Simulation summary

When HgIn4As4Se [R3m] is calculated with DFT-r2SCAN, the lattice parameter along the a axis is 4.327 angstrom, the c lattice constant is 53.14 angstrom, the crystal density is 6.006 g/cc and the mean nearest-neighbour (NN) spacing is 2.623 angstrom.
We ran DFT-r2SCAN on GeSi₅C₅Sn [P3m1] (at 10 GPa) and found that its lattice parameter along the a axis is 3.181 angstrom, its c lattice constant is 16.36 angstrom, its crystal density is 4.537 g/cc, its mean nearest-neighbour (NN) spacing is 1.912 angstrom, its shortest bond length from C to its first coordination sphere is 1.808 angstrom and its longest C–X distance (X = first-shell neighbor) is 2.158 angstrom.
When MoTi₃Si₂ [Fmm2] (+2% uniaxial strain along [010]) is calculated with DFT-r2SCAN, the lattice parameter along the a axis is 4.930 angstrom, the unit-cell parameter b is 8.601 angstrom, the c lattice constant is 8.603 angstrom, the crystal density is 5.384 g/cc, the mean nearest-neighbour (NN) spacing is 2.556 angstrom and the shortest bond length from Ti to its first coordination sphere is 2.597 angstrom.
We ran DFT-r2SCAN on ordered Si₀.₇₅Ge₀.₂₅O₂ [Pmmm] and found that its lattice parameter along the a axis is 2.719 angstrom, its unit-cell parameter b is 5.989 angstrom, its c lattice constant is 6.018 angstrom, its crystal density is 4.827 g/cc and its mean nearest-neighbour (NN) spacing is 1.780 angstrom.
We ran DFT-r2SCAN on Y3AgAl3Ge2 [P-62m] and found that its lattice parameter along the a axis is 7.033 angstrom, its c lattice constant is 4.278 angstrom, its crystal density is 5.444 g/cc and its mean nearest-neighbour (NN) spacing is 2.788 angstrom.
We ran DFT-r2SCAN on Bi₂O₂Se [I4/mmm] and found that its lattice parameter along the a axis is 3.896 angstrom, its c lattice constant is 12.29 angstrom, its crystal density is 9.416 g/cc, its mean nearest-neighbour (NN) spacing is 2.516 angstrom, its shortest bond length from Se to its first coordination sphere is 3.296 angstrom and its longest Se–X distance (X = first-shell neighbor) is 3.896 angstrom. Experiment gives it a = 3.88, c = 12.16 Å (tetragonal layered).
When ordered In₀.₂₅Ga₀.₇₅P₀.₂₅Sb₀.₇₅ [P3m1] (+1% uniaxial strain along [0001]) is calculated with DFT-r2SCAN, the lattice parameter along the a axis is 4.272 angstrom, the c lattice constant is 14.34 angstrom, the crystal density is 5.278 g/cc, the mean nearest-neighbour (NN) spacing is 2.583 angstrom, the shortest bond length from Ga to its first coordination sphere is 2.394 angstrom and the longest Ga–X distance (X = first-shell neighbor) is 2.691 angstrom.
We ran DFT-r2SCAN on MgCuZnCdSe4 [I-4] (at 4 GPa) and found that its lattice parameter along the a axis is 5.721 angstrom, its c lattice constant is 11.24 angstrom, its crystal density is 5.253 g/cc, its mean nearest-neighbour (NN) spacing is 2.409 angstrom, its shortest bond length from Se to its first coordination sphere is 2.353 angstrom and its longest Se–X distance (X = first-shell neighbor) is 2.590 angstrom.